Simulation summary

Compound & Symmetry & Theory & Quasiparticle band gap from QSGW including vertex corrections [eV] & Minimum direct band gap from QSGW with vertex corrections [eV] & measured \\
\hline
tetragonal MgHgSi₂P₄ & I4̄ & QSGW with the vertex & 2.40 & 2.42 & - \\
CuAu-ordered Ga₂AsP & - & QSGW with the vertex & 2.11 & 2.11 & Ga2AsP (alloy, F-43m): band gap = 2.0 eV (300 K); GaP0.5As0.5 (alloy, F-43m): smallest direct gap = 2.04 eV (polycrystal, 1e+17 carriers per cm³, 300 K, electroreflectance) \\
monoclinic HgTeSe₂ & C2/m & QSGW with the vertex & 0.95 & 1.13 & - \\
iridarsenite (IrAs₂) & - & QSGW with the vertex & 1.12 & 1.29 & optical gap = 1.0 eV (300 K, direct, approximate) \\